Simulation summary

formula, symmetry, case, method, remark, result, observed
dibismuth tetroxide (BiO2), "C2/c, monoclinic", +2% (001) biaxial strain, DFT-r2SCAN, -, cell length a 12.67 Å; cell parameter along the b axis 5.285 Å; unit-cell edge length c 5.521 Å; mass density 9.148 g/cm^3; average nearest-neighbor distance ⟨dNN⟩ 2.124 Å; shortest bond length from Bi to its first coordination sphere 2.110 Å, "BiO2 (C2/c): a = 12.367, b = 5.118, c = 5.567 Å (powder diffraction, on the paper's own axes)"
BaPd2Sb2, "I4/mmm, tetragonal", uniaxial [100] strain of +3.6%, DFT-r2SCAN, -, unit-cell edge length c 10.96 Å; mass density 7.768 g/cm^3; average nearest-neighbor distance ⟨dNN⟩ 2.864 Å; shortest bond length from Pd to its first coordination sphere 2.683 Å; first-shell Pd bond distance (max.) 2.733 Å; average strain perpendicular to the loading direction -0.982 %, "unstrained BaPd2Sb2 (ThCr2Si2 type, I4/mmm): a = 4.725, c = 10.772 Å"
ordered Hf0.5Zr0.5CuGa, "P-6m2, hexagonal", "P-6m2 chemical order, 25% hetero-pairs", PET-OMAD-S (machine-learned potential), "doubtful: the cells may differ in a second way, such as a distortion that only some of them made, so their differences needn't come from the stated change", energy relative to the P-6m2 ordering with 50% unlike pairs -7.635 meV atom⁻¹, -
Cd3CaO4, "Cmmm, orthorhombic", -, PBE0, -, calculated band gap 2.21 eV, -
ordered Cs0.5K0.5InO, "Cm, monoclinic", -, B1WC, -, calculated band gap 1.44 eV, -
Zn3STe2, "C222, orthorhombic", -, MACE-MPA-0 (machine-learned potential), -, volume per atom 23.7 Å^3/atom, -
Ca3LuNP2, "Immm, orthorhombic", -, TASK, -, electron effective mass 0.30 m_e, -
La2ScAlSe6, "Fm-3m, cubic", -, DFT-r2SCAN, -, harmonic average of the effective mass of holes over crystal directions 0.413 m_e, -
KInAs, C2/m, -, DFT-r2SCAN, -, bulk elastic modulus 27 GPa, -
HfNb2NiSi4, "Pm, monoclinic", -, DFT-r2SCAN, -, average of the 9 shortest interatomic distances from the Nb site 2.731 Å, -
C4H8I4Sn, "P-42_1c, tetragonal", "(110) plane strained biaxially by +1.5%, remaining dimensions unchanged", DD-r2SCANH, -, calculated minimum direct band gap 5.679 eV, -
Ti2Nb2CoAl7, "Imm2, orthorhombic", -, SevenNet-l3i5 (machine-learned potential), -, lowest q = 0 optical phonon frequency ν_opt (minus sign if imaginary) 76.61 1/cm, -
NaCl-type cadmium(II) telluride, -, uniaxial [001] strain of +0.8%, rMS-RPBEl, -, volume per atom 28.2 Å^3/atom, unstrained CdTe (F-43m): volume = 34.01 Å³/atom (diffraction)
Ba2VO4, I4/mmm, -, PBEsol+SOC, -, net magnetic moment μ 0.11 μB/atom, -
lead manganese tungstate (Pb2MnWO6), "Fm-3m, cubic", -, BLYP, -, net magnetic moment μ 0.48 μB/atom, -
MoCo, "Pmma, orthorhombic", -, r2SCAN+rVV10, -, electronic DOS in a window of about ±0.4 eV centered on the Fermi energy 0.914 states/eV per atom, -
Pd6Si, P4/mmm, at 6 GPa, DFT-PBEsol, -, calculated band gap 0.00 eV, -
SiO2, P6322, "-3% uniaxial strain along [1-100], other dimensions held", DFT-PBEsol, -, electron effective mass 0.56 m_e, "SiO2 (amorphous): electron mass = 0.5 m_e (film, tunnelling effective mass, thermally grown thin oxide, Fowler-Nordheim tunnelling)"
AlNi7, "P2/m, monoclinic", -, SevenNet-0 (machine-learned potential), -, bulk elastic modulus 211 GPa, -
Sr2SnTe3, "P-3m1, trigonal", in the Ca2SnTe3 lattice, MACE-MPA-0 (machine-learned potential), -, bulk elastic modulus 49 GPa, -
theta-dinickel silicide, "P6_3/mmc, hexagonal", -, WC, -, calculated band gap 0.00 eV, "Ni2Si (Pnma): band gap = 0 eV (metallic, no gap)"
Rb2MgMnF6, "P4/mmm, tetragonal", +0.5% (001) biaxial strain, MACE-MPA-0 (machine-learned potential), not the ground state, volume per atom 15.4 Å^3/atom, -
cadmoselite (cadmium(II) selenide), -, -, DFT (LDA), -, calculated band gap 0.36 eV, band gap = 1.8 eV (0 K)
Y2Ni6AlTl3, "C2/m, monoclinic", +2% (100) biaxial strain, DFT-PBEsol, -, electronic DOS in a window of about ±0.4 eV centered on the Fermi energy 0.860 states/eV per atom; E_strained − E_unstrained 4.645 meV atom⁻¹; mean biaxial stress (tension positive) 2.157 GPa, -